Simulation summary

According to DFT (PBE), SnSi₄Ge₅ in Cm (+4.5% strain along [001], no Poisson relaxation) has a uniaxial stress, positive in tension of 5.946 GPa. According to B3LYP, SrMg₂N₂ in P4mm has a calculated band gap of 2.6 eV. According to revPBE, Ba₂ZrTiO₆ in Fm3̄m (remark: doubtful: it includes the strain energy of another functional's geometry) has a formation energy of -3.0 eV/atom. At the DFT (PBE) level, MgNiF₄ in Cmmm (remark: doubtful: it includes the strain energy of another functional's geometry) shows a formation energy of -2.6 eV/atom. At the DFT (PBEsol) level, a sheet of P shows a calculated band gap of 0.7 eV. When Mo (Im-3m) is measured, the bulk modulus is 272.5 GPa (298 K, isothermal). According to RPBE, bcc molybdenum has a bulk modulus of 257 GPa. At the PBE+U level, Cs₂RbGdCl₆ in Fm3̄m shows a magnetic moment of 0.7 μB/atom. As measured, unstrained MgTe (P63mc) has a volume of 33.00 Å³/atom (diffraction). At the PBE+D3(BJ) level, NaCl-type magnesium telluride (uniaxial strain ε = -1% along [111]) shows a volume of 25 Å³/atom. At the DFT (PBEsol) level, NbTiN₂ in P3m1 shows a density of 5.685 g/cm³, a mean distance to the nearest neighbour of 1.960 Å, a lattice constant a of 3.168 Å, a lattice constant c of 5.671 Å and a mean distance from the Ti site to its 4 nearest neighbours of 1.958 Å. According to DFT-LDA, Sn2Ge5Si in I-42m (-2% biaxial strain in the (001) plane) has an energy relative to the unstrained cell of 7.550 meV/atom and a mean in-plane stress, positive in tension of -2.597 GPa. According to MACE-MPA-0 (machine-learned potential), NaLiNb₂O₆ in R3 ((112̄0) in-plane biaxial strain of +0.75%) has an energy relative to the unstrained cell of 0.741 meV/atom and a mean in-plane stress, positive in tension of 1.305 GPa. At the DFT-LDA level, beta-indium monoselenide (+1.6% equibiaxial strain in (0001), other strain components zero) shows a lowest optical phonon at the zone centre (negative if imaginary) of 15.94 cm⁻¹. At the DFT (PBE) level, Ta₂IrCo₅ in Amm2 shows a density of states within about 0.2 eV of the Fermi level of 0.843 states/eV per atom. According to DFT (PBE), MnP-type nickel germanide ((001) in-plane biaxial strain of -0.75%) has a longest distance from Ge to its first shell of neighbours of 2.525 Å and a strain normal to the (001) plane of 0.756 %. According to SCAN, Ta₃V₇C₆ in P6̄2m has a density of states within about 0.4 eV of the Fermi level of 0.496 states/eV per atom. According to DFT (r2SCAN), TiSn₃S₄Se₄ in Cm (uniaxial strain ε = +3% along [100]) has a lattice constant a of 13.02 Å, a lattice constant b of 7.498 Å, a lattice constant c of 7.397 Å, a density of 4.673 g/cm³, a mean distance to the nearest neighbour of 2.552 Å and a shortest distance from Ti to its first shell of neighbours of 2.405 Å. At the PET-OMAD-S (machine-learned potential) level, ZrTiSi₂ in Pmn2₁ (uniaxial strain ε = -3% along [010]) shows a volume of 16 Å³/atom. At the PET-OMat-S (machine-learned potential) level, Ti3NbCo12 in Cmmm (remark: without LO-TO splitting) shows a highest zone-center phonon of 279 cm-1. In the lab, PbO (phase not stated) shows a band gap of 2.0 eV. At the HSE06@PBE level, lead(II) oxide in Cmce shows a calculated band gap of 2.6 eV. At the DFT (PBEsol) level, Ge₂SiN₄ in I4̄2d ((001) in-plane biaxial strain of +1%) shows a calculated band gap of 2.4 eV. According to DFT (PBEsol), Ni₃Ga₄ in C2/m (strained +4.5% in shear between [010] and [100]) has a calculated band gap of 0.0 eV. In experiments on GeTe (R3m), the optical gap is 0.5 eV. At the hybrid DFT (HSE06) level, α-germanium telluride shows a calculated band gap of 0.7 eV. At the SevenNet-0 (machine-learned potential) level, IrCu₃ in R3̄m shows a bulk modulus of 169 GPa. At the DFT (PBE) level, Ag₂NiSn in P4/nmm shows a calculated band gap of 0.0 eV.